First-principles data

[DFT-PBEsol] ordered AlSb0.6As0.4 (space group Cm): cell volume per atom = 26.5 Å³/atom
[PET-OMAD-S (machine-learned potential)] copper tin antimonide (CuSn2Sb) (space group R3m): cell volume per atom = 23.7 Å³/atom
[HISS] MgScCuSn intermetallic (space group F-43m): cell volume per atom = 19.3 Å³/atom
[HISS] Ag2TiInO4 (space group C2/m) (remark: not the ground state): cell volume per atom = 13.8 Å³/atom
[rVV10] TlBr2I (space group C2/m): cell volume per atom = 36.3 Å³/atom
[hybrid DFT (HSE06)] monoclinic P2W, biaxial ε∥ = -1.5%, (100) plane: cell volume per atom = 14.1 Å³/atom [experimental value: unstrained P2W (C2/m): volume 14.60 Å³/atom (diffraction)]
[r2SCAN+D3(BJ)] Se2Si (space group C2/c): cell volume per atom = 28.0 Å³/atom [experimental value: Se2Si (Ibam): volume 28.28 Å³/atom (diffraction)]
[DFT-PBEsol] KIn4I5 (space group I4/m): cell volume per atom = 40.2 Å³/atom
[hybrid DFT (HSE06)] silver aluminum sulfide (AgAlS2) (space group R-3m), -2.4% uniaxial deformation along [1-100]: cell volume per atom = 19.4 Å³/atom [experimental value: unstrained AgAlS2 (P3m1): volume 18.14 Å³/atom (diffraction)]
[r2SCAN+SOC] ordered Cs0.5Rb1.5TlInTe2 (space group Pm): cell volume per atom = 42.9 Å³/atom
[PET-OMat-S (machine-learned potential)] BaO4S (space group I41/amd): cell volume per atom = 16.8 Å³/atom [experimental value: BaO4S (Pnma): volume 14.44 Å³/atom (diffraction)]
[HSEsol+SOC] CuBiOTe (space group P4/nmm), -0.75% uniaxial strain along [100]: cell volume per atom = 18.8 Å³/atom
[DFT-PBEsol] Mg2Cd2Se2TeS (space group P1): cell volume per atom = 27.7 Å³/atom
[DFT-PBEsol] ordered Sc0.25Ga0.25Al0.5N (space group P3m1): cell volume per atom = 11.6 Å³/atom
[DFT-PBEsol] RbAsS2 (space group Cc), -1% biaxial strain in the (010) plane: cell volume per atom = 30.9 Å³/atom
[DFT-PBEsol] tungsten ruthenium silicide (WRuSi2) (space group P-6m2): cell volume per atom = 14.2 Å³/atom
[SevenNet-l3i5 (machine-learned potential)] CaHO2V (space group P4/mmm) (remark: not the ground state; doubtful: it relaxed to a cell whose proportions differ from the given one's by over 8%): cell volume per atom = 11.3 Å³/atom
[DFT (LDA)] Ag2S4SiZn (space group Pc): cell volume per atom = 19.9 Å³/atom
[DFT (r2SCAN)] NiAl4Sn intermetallic (space group P4/mmm): cell volume per atom = 18.4 Å³/atom
[DFT-PBEsol] Sc3Ir2Ag intermetallic (space group P4/mmm): cell volume per atom = 17.3 Å³/atom
[PET-OMat-S (machine-learned potential)] Co2Si3 (space group P-3m1): cell volume per atom = 12.0 Å³/atom
[PET-OMAD-S (machine-learned potential)] In2SnPb intermetallic (space group I-4m2), +1% uniaxial deformation along [010] (remark: doubtful: it relaxed to a cell whose proportions differ from the given one's by over 8%): cell volume per atom = 27.1 Å³/atom
[PET-OMat-S (machine-learned potential)] MgZrCo intermetallic (space group Cmcm), external pressure of 9 GPa: cell volume per atom = 16.8 Å³/atom
[optB88-vdW] α-C3Mg2: cell volume per atom = 12.6 Å³/atom
[HSE06+D3(BJ)] ordered HfSe2Br0.5Cl1.5 (space group P1): cell volume per atom = 24.5 Å³/atom
[MACE-MPA-0 (machine-learned potential)] rubidium vanadium chloride (RbVCl6) (space group F-43m): cell volume per atom = 32.2 Å³/atom
[LAK] PdAu2In intermetallic (space group I-4m2): cell volume per atom = 19.0 Å³/atom
[CHGNet 0.3.0 (machine-learned potential)] HfNbSi2O7 (space group C2) (remark: doubtful: it relaxed to a cell whose proportions differ from the given one's by over 8%): cell volume per atom = 12.2 Å³/atom
[rVV10] BNbSe (space group R-3m), +1.5% uniaxial deformation along [1-100]: cell volume per atom = 15.6 Å³/atom
[rMS-RPBEl] yttrium iridium silver carbide (Y2IrAgC) (space group P4/mmm): cell volume per atom = 19.5 Å³/atom
[HISS] CSScY (space group P-6m2): cell volume per atom = 17.1 Å³/atom
[PET-OMAD-S (machine-learned potential)] indium aluminum phosphide (InAl2P3) (space group I-4m2), external pressure of 8 GPa: cell volume per atom = 20.2 Å³/atom